{"compound": "MoSSe", "system": "ultrathin sheet", "method": "GGA-PBEsol", "remark": "doubtful", "conduction band minimum below the vacuum level [eV]": 3.61}
{"compound": "Sn2GePb2", "space_group": "#44", "method": "r2SCAN+rVV10", "near-Fermi-level density of states (DOS, window half-width ≈ 0.2 eV) [states/eV per atom]": 0.173}
{"compound": "ZrPCl", "space_group": "#156", "method": "GW (G0W0 from PBE)", "calculated bandgap energy [eV]": 2.35}
{"compound": "Pb2GaVO6", "space_group": "#123", "system": "at 4 GPa", "method": "GGA-PBE", "relative volume variation [%]": -2.384}
{"compound": "NdCr4P4", "space_group": "#137", "method": "GGA-PBE", "cell volume per atom [Å³ per atom]": 14.1}
{"compound": "BeZn3Te4", "space_group": "#156", "system": "+5.4% shear strain between [1-100] and [0001]", "method": "r²SCAN", "remark": "without LO-TO splitting", "highest Γ-point phonon frequency [1/cm]": 460}
{"compound": "CdSnO3", "space_group": "R32", "system": "+2.25% uniaxial strain along [1-100]", "method": "GGA-PBEsol", "cell volume per atom [Å³ per atom]": 13.0}
{"compound": "ordered MoS1.25Se0.25Te0.5", "space_group": "#156", "method": "LDA", "near-Fermi-level density of states (DOS, window half-width ≈ 0.4 eV) [states/eV per atom]": 0.101}
{"compound": "YNiAl", "space_group": "P-62m", "method": "GGA-PBE", "near-Fermi-level density of states (DOS, window half-width ≈ 0.2 eV) [states/eV per atom]": 0.768}
{"compound": "Pt6PbSi2", "space_group": "#189", "method": "PET-OMAD-S (machine-learned potential)", "softest optical mode frequency at q = 0 (negative if unstable) [1/cm]": -94.04}
{"compound": "Nb4Al3C6", "space_group": "#194", "system": "on the lattice of Zr4Al3C6", "method": "GGA-PBEsol", "near-Fermi-level density of states (DOS, window half-width ≈ 0.4 eV) [states/eV per atom]": 0.246}
{"compound": "W2MoO6", "system": "sheet", "method": "GGA-PBEsol", "ionisation energy [eV]": 6.44}
{"compound": "ScInO3", "space_group": "#161", "system": "+1.5% biaxial strain in the (10-10) plane, other dimensions held", "method": "GGA-PBE", "directionally averaged hole effective mass (harmonic mean) [m_e]": 1.715}
{"compound": "TiO2", "space_group": "#137", "experimental value": "TiO2 (P42/mnm): volume 10.41 Å³/atom (diffraction)", "method": "GGA-PBEsol", "cell volume per atom [Å³ per atom]": 9.7}
{"compound": "BaCr2Zn9", "space_group": "#191", "method": "GGA-PBE", "cell volume per atom [Å³ per atom]": 18.1}
{"compound": "ZrVH3", "space_group": "#63", "method": "GGA-PBE", "near-Fermi-level density of states (DOS, window half-width ≈ 0.2 eV) [states/eV per atom]": 0.522, "spin polarization ratio near the Fermi energy [%]": 23.54, "max. atomic spin moment ms [μB]": 0.504}